First-principles data

At the PBEsol level, B1 AgF shows a lattice parameter along the a axis of 4.886 angstrom, a ρ_calc of 7.223 g/cc, an avg. NN distance rNN of 2.443 angstrom and an average distance d_avg from Ag to the 6 nearest atoms of 2.443 angstrom. Experiment gives AgF (Fm-3m) a = 4.92 Å (diffraction) and a density of 7.076 g/cm³ (293 K).

At the PBE+D3 level, the point defect V(Br)× in Pb₂BrI₃ (P3m1) (vs. pure elements, 24 atoms/cell) (remark: doubtful: it includes the strain energy of another functional's geometry) shows a defect formation energy of 2.91 eV.

At the r²SCAN level, WMo (Amm2) shows a lattice parameter along the a axis of 4.472 angstrom, a lattice constant b of 3.165 angstrom, a c of 13.43 angstrom, a ρ_calc of 14.67 g/cc, an avg. NN distance rNN of 2.738 angstrom and an average distance d_avg from Mo to the 8 nearest atoms of 2.740 angstrom.

At the LDA level, a sheet of W2S3Se (Pm) (1 layer) (remark: doubtful) shows an IP of 5.98 eV.